Simulation summary

tetragonal La3Ta2N6 in No. 139
functional: DFT (r2SCAN)
V/N: 15 Å³/atom
lab value: volume = 15.38 Å³/atom (293 K, diffraction)

tetragonal CrSeI in No. 109
functional: DFT (r2SCAN)
V/N: 27 Å³/atom

tetragonal NaAlSi in No. 129
functional: DFT (PBE)
V/N: 21 Å³/atom
lab value: volume = 21.03 Å³/atom (diffraction)

rhombohedral Hf2Al3C4 in No. 166
functional: DFT (r2SCAN)
V/N: 12 Å³/atom

tetragonal RbTlPb2F6 in No. 99
functional: HSEsol
V/N: 20 Å³/atom

monoclinic Ba2SrSnSe4 in No. 10
functional: r²SCAN+rVV10
V/N: 32 Å³/atom

monoclinic As2PoTe2 in No. 14
functional: r²SCAN+rVV10
V/N: 31 Å³/atom

tetragonal Pb2Bi2O4Te in No. 139
functional: DFT (r2SCAN)
V/N: 21 Å³/atom

tetragonal LiGe in No. 88
functional: DFT (r2SCAN)
V/N: 17 Å³/atom
lab value: volume = 17.23 Å³/atom (293 K, diffraction)

monoclinic CdMnV2O6 in No. 12
functional: r²SCAN+U
V/N: 15 Å³/atom

Mn2SbF in P4/mmm
functional: r²SCAN+rVV10
V/N: 18 Å³/atom

GaB4O6N in P63mc
functional: DFT (r2SCAN)
V/N: 8 Å³/atom

tetragonal KVN2 in No. 122
functional: DFT (PBE)
V/N: 16 Å³/atom

cubic BeIn2S4 in No. 227
functional: DFT (r2SCAN)
V/N: 20 Å³/atom

monoclinic RhTeCl in No. 11
functional: r²SCAN+rVV10
V/N: 23 Å³/atom

AcPt2Sn2 in P21/m
functional: DFT (r2SCAN)
V/N: 24 Å³/atom

cubic Ca2Pd6Ge in No. 225
functional: DFT (r2SCAN)
V/N: 18 Å³/atom

triclinic Ag6Al2Si2O9 in No. 2
functional: DFT (r2SCAN)
V/N: 14 Å³/atom

hexagonal InNbS2 in No. 187
functional: r²SCAN+rVV10
V/N: 20 Å³/atom

A-site-ordered perovskite LaCu3Mn4O12
functional: DFT (PBE)
V/N: 10 Å³/atom

tetragonal ZnCoGeS4 in No. 121
functional: DFT (r2SCAN)
V/N: 20 Å³/atom

LiMgVF7 in C2221
functional: r²SCAN+U
V/N: 11 Å³/atom

LuFeAl2 in Cmcm
functional: DFT (r2SCAN)
V/N: 17 Å³/atom